{"compound": "Zn2AsI", "space_group": "R-3m", "method": "DFT (PBEsol)", "density of electronic states g(E) within roughly 0.2 eV on either side of the Fermi level [states/eV per atom]": 0.252, "mean carrier speed at the Fermi energy [10⁵ m/s]": 6.714}
{"compound": "Ta2TiVC4 (tantalum titanium vanadium carbide)", "space_group": "Pmmm", "system": "biaxially strained by -0.8% in the (010) plane", "method": "DFT (PBEsol)", "a [Å]": 3.050, "unit-cell parameter b [Å]": 4.355, "cell parameter along the c axis [Å]": 6.105, "mass per unit volume [g/cm³]": 10.42, "average distance from each atom to its closest neighbor [Å]": 2.152, "min. C–1NN distance [Å]": 2.145}
{"compound": "MgFeCr4O8 (magnesium iron chromium oxide)", "space_group": "Imm2", "method": "DFT (PBE)", "average volume per atom [Å3/atom]": 10.6}
{"compound": "ZnPbSn2O6 (zinc lead tin oxide)", "space_group": "Cm", "method": "DFT (PBE)", "average of the 4 shortest interatomic distances from the Pb site [Å]": 2.418}
{"compound": "Hf3ZrO8 (hafnium zirconium oxide)", "space_group": "Pmm2", "method": "SevenNet-0 (machine-learned potential)", "energy per atom referenced to the I-42m atomic arrangement [meV atom⁻¹]": 0.718}
{"compound": "CaPbNb2O6 (calcium lead niobium oxide)", "space_group": "P4mm", "method": "SCAN", "computed VBM–CBM gap [eV]": 0.00}
{"compound": "WMoO6 (tungsten molybdenum oxide)", "space_group": "Pmm2", "system": "biaxially strained by +2.4% in the (001) plane", "method": "HSE06@PBE", "computed E_g (direct) [eV]": 2.163}
{"compound": "Ta3VO10 (tantalum vanadium oxide)", "space_group": "Pm", "system": "biaxially strained by +1.6% in the (001) plane", "method": "DFT (PBE)", "remark": "doubtful", "hole effective mass (harmonic mean over directions) [mₑ]": 2.631}
{"compound": "Ba2YInSe5", "space_group": "Cmc21", "system": "+4.5% biaxial strain in the (001) plane", "method": "PET-OMat-S (machine-learned potential)", "average volume per atom [Å3/atom]": 32.6, "experiment": "unstrained Ba2YInSe5 (Cmc21): volume 29.37 Å³/atom (153 K, diffraction)"}
{"compound": "K4SbTaO6", "space_group": "P3", "method": "HSE06@PBE", "computed VBM–CBM gap [eV]": 4.18}
{"compound": "CrV3O6", "space_group": "R3", "method": "PET-OMat-S (machine-learned potential)", "VRH shear modulus G [GPa]": 80.48, "E_Hill [GPa]": 212.0, "elastic stiffness constant C11 [GPa]": 302.9, "elastic stiffness constant C12 [GPa]": 153.3, "elastic stiffness constant C13 [GPa]": 138.9, "elastic stiffness constant C33 [GPa]": 274.8}
{"compound": "NaH2AlCO5", "space_group": "Imma", "system": "uniaxial [001] strain of -2%", "method": "DFT (PBEsol)", "maximum first-shell bond length around sodium [Å]": 2.459, "mean strain normal to the load axis [%]": 0.759}
{"compound": "Ni-Au-Ag compound Ni5Au8Ag2", "space_group": "Pnnm", "method": "DFT (PBE)", "average volume per atom [Å3/atom]": 15.5}
{"compound": "hcp Cu", "system": "biaxially strained by -2% in the (0001) plane", "method": "EAM (force field)", "lowest optical phonon frequency at Γ (imaginary shown as negative) [cm^-1]": 106.2}
{"compound": "In4P2BiSb", "space_group": "Cm", "method": "r2SCAN meta-GGA", "density of electronic states g(E) within roughly 0.2 eV on either side of the Fermi level [states/eV per atom]": 0.051}
{"compound": "CaMg9Co2", "space_group": "P6/mmm", "method": "DFT (PBE)", "E_form [eV/atom]": 0.12}